Computed values

formula, space group, case, functional, remark, result, experimental value
Zn₃Hg₂S₄Se, "Imm2, no. 44", "(010) face, 4.0 Å thin film", SCAN, doubtful: it includes the strain energy of another functional's geometry, E_surf 0.3 J m⁻², -
Ti₃ZrO₈, "Cm, no. 8", -, DFT-PBEsol, -, unit-cell edge length a 10.57 Å; b 3.838 Å; cell parameter along the c axis 7.649 Å, -
VSi2, Fddd, "(001) surface, 12.5 Å film", DFT-PBEsol, doubtful: it includes the strain energy of another functional's geometry, E_surf 2.2 J m⁻², -
CuLaOSe, "P4/nmm, no. 129", "P-on-Se substitution, 1/8 substitution", DFT-PBE, -, unit-cell edge length a 4.068 Å; cell parameter along the c axis 8.850 Å; average distance from the dopant site to its 4 nearest neighbors 2.326 Å; volume change per atom -0.397 %, -
La2IrAgSb2, R3m, -, MACE-MPA-0 (machine-learned potential), -, G_VRH 23.81 GPa; Young's modulus E in the Hill approximation 63.74 GPa; single-crystal elastic constant C11 119.1 GPa; single-crystal elastic constant C12 50.69 GPa; single-crystal elastic constant C13 52.99 GPa; single-crystal elastic constant C33 66.94 GPa, -
In3AlP3Sb, Pmm2, -, SCAN, -, calculated bandgap energy 0.6 eV, -
Ge₂SSe, -, "P-on-S substitution in a sheet, with 25% phosphorus and -1.2% equibiaxial strain in the sheet plane", DFT-PBE, -, work function φ 4.9 eV, -
GaScB₂N₄, "C2, no. 5", -, DFT-PBEsol, -, mass per unit volume 4.672 g/cm^3; mean distance to the closest neighbouring atom 1.694 Å; mean Sc–neighbor distance (4 nearest neighbors) 2.085 Å, -
HfTiO4, -, "(100) film, about 8 Å thick, with S for the outermost O", DFT-PBEsol, -, mean distance to the closest neighbouring atom 1.935 Å; geometric thickness (center to center of the outermost atoms) 8.599 Å; shortest interatomic distance between a substituted site and the remainder of the film 2.429 Å, -
PtZr₃Se₈, -, two-dimensional crystal, GFN1-xTB (tight binding), doubtful: the cell and its end members may not have kept one structure, alloy formation energy referenced to the corresponding PtSe₂ and ZrSe₂ sheets -86.21 meV atom⁻¹, -
Mo₄STe₇, "P3m1, no. 156", "Sn-on-Mo substitution (site 2 of 4), 1/12 substitution", DFT (LDA), doubtful: it includes the strain energy of another functional's geometry, substitution energy E_sub 2.5 eV, -
Ti2Nb2C3N, I4/mmm, -, DFT-PBEsol, -, mass per unit volume 6.632 g/cm^3; mean distance to the closest neighbouring atom 2.160 Å; unit-cell edge length a 4.361 Å; cell parameter along the c axis 8.733 Å; mean N–neighbor distance (6 nearest neighbors) 2.200 Å; mean C–neighbor distance (6 nearest neighbors) 2.175 Å, -
c-Si, -, "(001) face, d_slab = 13.6 Å, hydrogen termination", DFT-r2SCAN, -, E_vac − E_CBM 3.9 eV, -
SnSiGe₂, "R3m, no. 160", "(112̄0) face, d_slab = 8.4 Å, hydrogen termination", DFT-PBE, -, IP 4.6 eV, -
δ-MoN, "P6₃mc, no. 186", "Sn-on-Mo substitution (site 2 of 2), with 4.17% tin", DFT-r2SCAN, -, DOS within ~0.4 eV of EF 0.354 states/eV per atom, -
CdZnSe2, P-4m2, "neutral Se vacancy, under +3% of biaxial strain in the (001) plane, 32-atom cell", HSE06@PBE, -, calculated largest energy gap near the Fermi level 1.824 eV; calculated E_LUMO − E_HOMO 1.824 eV, "undoped CdZnSe2 (alloy, F-43m): band gap = 2.1 eV (experimental value quoted from Adachi's 2009 compilation)"